Comparing methods with experiment: volume

### C16H10Cu3N7S3 (P1)
| source | value | notes |
|---|---|---|
| measured | 12.88 Å³/atom | 293 K, diffraction |
| r2SCAN+rVV10 | 12 Å³/atom | calculated |

### KBe4(BO3)3 (P2/c)
| source | value | notes |
|---|---|---|
| measured | 9.20 Å³/atom | 293 K, diffraction |
| DFT-r2SCAN | 9.12 Å³/atom | calculated |

### K3EuV2O8 (P21/m)
| source | value | notes |
|---|---|---|
| measured | 15.62 Å³/atom | diffraction |
| DFT-r2SCAN | 15.64 Å³/atom | calculated |

### RbH2PO2 (Pnma)
| source | value | notes |
|---|---|---|
| measured | 16.05 Å³/atom | 298 K, diffraction |
| DFT-r2SCAN | 15.94 Å³/atom | calculated |
| r2SCAN+rVV10 | 15.22 Å³/atom | calculated |

### BrF3 (Cmc21)
| source | value | notes |
|---|---|---|
| measured | 16.07 Å³/atom | diffraction |
| HSE06+D3(BJ) | 16.8 Å³/atom | calculated |
| r2SCAN+D3(BJ) | 15.45 Å³/atom | calculated |
| DFT-r2SCAN | 16.02 Å³/atom | calculated |
| PBEsol+D3 | 14.87 Å³/atom | calculated |
| PBE+D3(BJ) | 16.97 Å³/atom | calculated |
| HSE06+D3 | 16.81 Å³/atom | calculated |
| MACE-MPA-0+D3(BJ) (machine-learned potential) | 17.69 Å³/atom | calculated |
| rev-vdW-DF2 | 15.71 Å³/atom | calculated |

### Na2MgSn (P63/mmc)
| source | value | notes |
|---|---|---|
| measured | 27.85 Å³/atom | 293 K, diffraction |
| DFT-PBE | 28.23 Å³/atom | calculated |
| DFT-PBEsol | 27.16 Å³/atom | calculated |
| HSE06+D3 | 25.47 Å³/atom | calculated |
| r2SCAN+rVV10 | 27.23 Å³/atom | calculated |
| DFT-r2SCAN | 27.56 Å³/atom | calculated |
| PET-OMAD-S (machine-learned potential) | 27.24 Å³/atom | calculated |
| optB86b-vdW | 27.41 Å³/atom | calculated |
| BLYP | 29.32 Å³/atom | calculated |

### V3Sn (Pm-3n)
| source | value | notes |
|---|---|---|
| measured | 14.99 Å³/atom | diffraction |
| DFT-r2SCAN | 15.88 Å³/atom | calculated |

### YAg2In (Fm-3m)
| source | value | notes |
|---|---|---|
| measured | 20.66 Å³/atom | diffraction |
| DFT-PBEsol | 20.33 Å³/atom | calculated |
| PET-OMat-S (machine-learned potential) | 21.42 Å³/atom | calculated |
| DFT-r2SCAN | 21 Å³/atom | calculated |
| DFT-HSE06 | 21.22 Å³/atom | calculated |
| AM05 | 20.42 Å³/atom | calculated |
| PET-OMAD-S (machine-learned potential) | 20.32 Å³/atom | calculated |
| DFT (LDA) | 19.59 Å³/atom | calculated |
| DFT-PBE | 21.52 Å³/atom | calculated |